DFT results

Within r2SCAN, the CaPt₃O₆ (001) surface [Cmmm, orthorhombic] (remark: may be polar) is found to have an E_surf of 1.6 J/m^2.
Within r2SCAN, KSCN [Pnma, orthorhombic] is found to have a mean atomic volume of 26 A^3/atom. As measured, KSCN (Pbcm) has a volume of 20.93 Å³/atom (diffraction).